First-principles data

DFT-r2SCAN gives HfZr5C4N2 (C2/m) an average volume per atom of 12.7 Å³/atom.

DFT-HSE06 predicts that LiPtCaSr (#8) has an average volume per atom of 30.7 Å³/atom.

DFT-r2SCAN gives CaKBrI₂ (#11) an average volume per atom of 41.9 Å³/atom.

PET-MAD-S 1.6 (machine-learned potential) predicts that BaAg2Zn2 (I4/mmm) has an average volume per atom of 23.0 Å³/atom.

DFT-r2SCAN gives RhCuSe4 (P2/m) an average volume per atom of 20.7 Å³/atom.

DFT-PBEsol gives Pb4Sn2S2Te3Se (Amm2) an average volume per atom of 29.8 Å³/atom.

HISS gives In₂AlN₂P (#44) an average volume per atom of 16.2 Å³/atom.

DFT-r2SCAN predicts that BiHgZn₂I₃ (#6) has an average volume per atom of 38.3 Å³/atom.

HISS gives Rh₃Ta (#166) an average volume per atom of 14.1 Å³/atom. Measurements on Rh3Ta (Pm-3m) find a volume of 14.38 Å³/atom (diffraction).

DFT-HSE06 gives Ca₂SrO₃ (#164) an average volume per atom of 15.0 Å³/atom.

r2SCAN+rVV10 predicts that Tl₃Yb (#221) has an average volume per atom of 26.3 Å³/atom.

PET-OMat-S (machine-learned potential) gives HfScNi2Al10 (I4/mmm) an average volume per atom of 16.3 Å³/atom.

SevenNet-l3i5 (machine-learned potential) gives Nb₁₂Se₃S (#202) an average volume per atom of 16.9 Å³/atom.

GFN1-xTB (tight binding) predicts that Ti4NbN5 (Fmmm) has an average volume per atom of 8.5 Å³/atom.

DFT-r2SCAN predicts that Sn₃Y₄La₂O₂ (#139) has an average volume per atom of 25.8 Å³/atom.

EAM (force field) gives CuPt₂W (#123) an average volume per atom of 14.7 Å³/atom.

DFT-PBEsol predicts that Ga₄V₂Zr (#139) has an average volume per atom of 15.0 Å³/atom.

DFT-PBEsol predicts that RbCaVCl6 (P312) has an average volume per atom of 30.2 Å³/atom.

DFT-PBEsol gives FrLiZnPo2 (I-4m2) an average volume per atom of 33.1 Å³/atom.

DFT-r2SCAN gives ZnPtSr₂ (#38) an average volume per atom of 28.6 Å³/atom.

DFT-r2SCAN gives Al₂GaP₃ (#20) an average volume per atom of 20.5 Å³/atom.

r2SCAN+D3(BJ) gives Mg2Cd2S2TeSe (P4/mmm) an average volume per atom of 21.7 Å³/atom.

DFT-PBEsol predicts that TiZr₂Hf₃Ge₃ (#38) has an average volume per atom of 18.7 Å³/atom.

DFT-PBEsol predicts that CuNi₈ (#139) has an average volume per atom of 10.5 Å³/atom.

DFT-PBEsol gives Mo₄W₄Ta (#139) an average volume per atom of 15.7 Å³/atom.

r2SCAN+D3(BJ) predicts that B₂S₂O₉ (#5) has an average volume per atom of 10.6 Å³/atom.

PET-OMAD-S (machine-learned potential) gives GaAl₂In₅Ba₂ (#115) an average volume per atom of 26.6 Å³/atom.

DFT-PBEsol gives MgZn2-type Re₂Zr an average volume per atom of 17.1 Å³/atom.

DFT-PBEsol predicts that BiNbZr₆ (#38) has an average volume per atom of 21.7 Å³/atom.

DFT-PBEsol gives CdAg₂GeTe₃S (#1) an average volume per atom of 28.7 Å³/atom.

PET-OMat-S (machine-learned potential) gives Zn₂Hg₂CdSe₅ (#119) an average volume per atom of 27.6 Å³/atom.

DFT-HSE06 predicts that Al₂Ga₂B₂AsP₅ (#5) has an average volume per atom of 17.5 Å³/atom.